Computed values

PBEsol run on SnGeO4 (Cmmm), +1.5% uniaxial strain along [100] finished: theoretical E_gap = 0.5 eV
r²SCAN+rVV10 run on Cu3Au-type PtNi3 finished: mean atomic volume = 12 Å³ per atom
PBEsol run on W2ZnMgO8 (P2), +2.4% uniaxial deformation along [001], cell otherwise fixed finished: theoretical E_gap = 3.1 eV
PBEsol run on monoclinic sodium hydroxide, +1.5% isotropic strain within the (010) plane finished: effective mass of electrons = 0.47 m₀
PBE run on GaInPSb (Pmm2), +1.2% isotropic strain within the (100) plane finished: total energy per atom referenced to zero strain = 2.720 meV per atom, mean biaxial stress (tension positive) = 1.312 GPa
LDA (VWN) run on CuMg3O4 (Pm-3m), +1% isotropic strain within the (001) plane finished: theoretical E_gap = 0.0 eV
Tersoff (force field) run on SiGe (R-3m), -0.75% isotropic strain within the (0001) plane finished: mean atomic volume = 21 Å³ per atom
vdW-DF run on Nb3Se4 (P63/m) finished: near-Fermi-level density of states (DOS, window half-width ≈ 0.4 eV) = 0.512 states/eV per atom
LDA run on WSSe, two-dimensional crystal (remark: doubtful) finished: electron affinity = 4.2 eV
r2SCAN run on tetragonal lead titanate finished: mean atomic volume = 13 Å³ per atom; vs expt.: volume 12.68 Å³/atom (298 K, diffraction)
PET-OMat-S (machine-learned potential) run on delafossite copper indium oxide, biaxially strained by +1% in the (10-10) plane, cell otherwise fixed finished: total energy per atom referenced to zero strain = 2.760 meV per atom, mean biaxial stress (tension positive) = 3.047 GPa
SevenNet-l3i5 (machine-learned potential) run on tungsten phosphide (P-6m2), [11-20] axis strained uniaxially by -1% finished: total energy per atom referenced to zero strain = 0.673 meV per atom, axial stress under uniaxial loading (tensile positive) = -1.482 GPa
PET-OMat-S (machine-learned potential) run on Zr3HfO8 (Amm2), +3% isotropic strain within the (010) plane finished: total energy per atom referenced to zero strain = 14.19 meV per atom, mean biaxial stress (tension positive) = 5.744 GPa
PBE run on NbTaLiNaO6 (R3), -2.4% isotropic strain within the (0001) plane finished: theoretical minimum direct energy gap = 3.364 eV
PBEsol run on Bi2AlSc (R3m), constrained to the ScAlSb2 lattice finished: theoretical minimum direct energy gap = 0.730 eV
PBEsol run on Zn2SnPb2S5 (R3m) finished: calculated density = 6.470 g/cm3, mean NN distance = 2.669 Å, lattice parameter a = 3.876 Å, lattice parameter c = 48.77 Å, average distance from the Zn site to its 6 nearest neighbors = 2.596 Å